Calculated properties

Calculations on PtBiSb (R3) (-0.5% (0001) biaxial strain) with DFT-PBE yield a DOS within ~0.4 eV of EF of 0.324 states/eV per atom, a total energy per atom referenced to zero strain of 0.408 meV atom⁻¹ and an average in-plane stress (tensile positive) of -0.628 GPa.
With PET-MAD-S 1.6 (machine-learned potential), we obtain for LaCuSbCl (R3m) an average volume per atom of 37.2 Å³/atom.
With SCAN, we obtain for Pb4HfO6 (R-3c) (remark: doubtful: it includes the strain energy of another functional's geometry) a heat of formation of -1.76 eV per atom.
With PBEsol+D3(BJ), we obtain for KInF4 (I4/mcm) a me* of 0.56 mₑ.
As measured, unstrained NaCuSe (P4/nmm) has a volume of 19.11 Å³/atom (diffraction). With DFT-PBEsol, we obtain for NaCuSe (P4/nmm) (uniaxial strain ε = +1.2% along [110]) an average volume per atom of 18.4 Å³/atom.
With DFT-PBEsol, we obtain for ordered Sn0.5Ge0.5O2 (I4_1md) a minimum optical phonon frequency ω_min at the Γ point (imaginary modes negative) of 120.0 1/cm.
Calculations on PtPdCo2 (Pmmm) with EAM (force field) yield a shear modulus (VRH average) of 66.18 GPa, a Hill Young's modulus EH of 180.6 GPa, a Poisson's ratio (Hill) of 0.365, a vL (polycrystal) of 4.809 km s⁻¹, a shear sound speed (polycrystalline) of 2.220 km s⁻¹ and a θD from elastic constants of 316.9 K.
Calculations on orthorhombic BaCl2 (Pnma) with DFT-PBEsol yield a calculated bandgap energy of 5.15 eV.
With HSE06@PBE, we obtain for Li2HCl (R-3m) a calculated smallest direct gap of 5.129 eV.
With DFT-PBEsol, we obtain for Co3Pd (C2/m) a DOS within ~0.2 eV of EF of 1.008 states/eV per atom, a spin polarization near EF of -72.26 % and a largest single-site spin moment (m_max) of 1.732 μB.
Calculations on SrNbO2Te (P4/mmm) with rSCAN yield a calculated bandgap energy of 0.00 eV.
With hybrid DFT (HSE06), we obtain for Pb2HfRuO6 (P4/mmm) a magnetic moment per atom of 0.20 μ_B/atom.
With SevenNet-0 (machine-learned potential), we obtain for BaSr2Ti3O9 (P-3m1) (remark: without LO-TO splitting) a highest Γ-point phonon frequency of 756 1/cm.
Calculations on ZnCdGa4O8 (F-43m) with DFT (LDA) (remark: doubtful) yield a mh* (harmonic average over directions) of 1.927 mₑ.
Calculations on TaNbCo6 (P-6m2) with DFT (LDA) yield a calculated bandgap energy of 0.00 eV.
With DFT-PBEsol, we obtain for ordered Ge2.5Si0.5N4 (R-3m) (-1% (10-10) biaxial strain) a calculated smallest direct gap of 2.139 eV.